We ran PBEsol on CuOsSc2 (P4/mmm) and found that its computed band gap is 0.00 eV.
When NiCaSi2 (P6_3/mmc) is calculated with SCAN, the computed band gap is 0.00 eV.
We ran HISS on ordered GdCuAl0.5Ga2.5 (Amm2) and found that its computed band gap is 0.00 eV.
We ran r2SCAN-L on AlNb4N3 (P6_3/mmc) and found that its computed band gap is 0.00 eV.
When Ca2Al2S5 (P-3m1) is calculated with HSE06+D3, the computed band gap is 2.72 eV.
We ran HSE06 on Y4Al5Zn (Amm2) (+0.5% uniaxial strain along [100]) and found that its computed band gap is 0.00 eV.
In experiments on unstrained CuYO2 (phase not stated), the optical gap is 3.5 eV. We ran PBEsol on 2H-CuYO2 (-4.5% biaxial strain in the (0001) plane, other dimensions held) and found that its computed band gap is 2.74 eV.
When In2NP (P4/nmm) (at 2 GPa) is calculated with PBEsol, the computed band gap is 0.00 eV.
When C10H4Cl2N4S4 (P2_1/c) is calculated with rVV10, the computed band gap is 1.25 eV.
We ran r²SCAN on Fe2Al3Ga (C2) and found that its computed band gap is 0.33 eV.
We ran GW (G0W0@r2SCAN) on HfGeSi2O8 (Pm) and found that its computed band gap is 4.27 eV.
We ran GW (G0W0@r2SCAN) on Na2MnSiSe4 (P-4) (+1% biaxial strain in the (100) plane) and found that its computed band gap is 3.16 eV.
Measurements on unstrained Ti2InN (Cr2AlC type, P63/mmc) find a band gap of 0 eV (a metal, no gap). We ran PBEsol on Ti2InN (R3m) (-3% biaxial strain in the (11-20) plane) and found that its computed band gap is 0.00 eV.
When PtSnO4 (Cmmm) (+1.5% biaxial strain in the (100) plane) is calculated with HSE06, the computed band gap is 1.39 eV.
We ran HSE06 on C11b AlCr2 (I4/mmm) (at 2 GPa) and found that its computed band gap is 0.00 eV.
When CuBiS (P1) is calculated with r2SCAN+D3(BJ)-ATM, the computed band gap is 0.00 eV.
We ran SOGGA on Hf8Ni (I4/mmm) and found that its computed band gap is 0.00 eV.
When Bi5Ga (C2/c) (at 6 GPa) is calculated with HSE06+D3(BJ), the computed band gap is 0.00 eV.
When Rh2PuSi2 (I4/mmm) (+3% biaxial strain in the (100) plane) is calculated with TASK (remark: not the ground state), the computed band gap is 0.00 eV.
We ran PBEsol+DMFT on Fe5PdNi6 (Cmmm) (-3% uniaxial strain along [100]) and found that its computed band gap is 0.00 eV.
We ran r²SCAN on Al4InN2P3 (R3m) (+2% biaxial strain in the (0001) plane, other dimensions held) and found that its computed band gap is 0.25 eV.
Experimentally, CuInSe2 (chalcopyrite, I-42d) has a band gap of 1.0 eV (298 K). We ran PBEsol on CuInSe2 (R3m) and found that its computed band gap is 0.00 eV.
In the lab, unstrained SiC (4H polytype, P63mc) shows a band gap of 3.26 eV. When 4H-SiC (+3.6% shear strain between [1-100] and [0001]) is calculated with r²SCAN, the computed band gap is 2.42 eV.
When Zn6BeTe7 (R3) is calculated with HSE06, the computed band gap is 2.45 eV.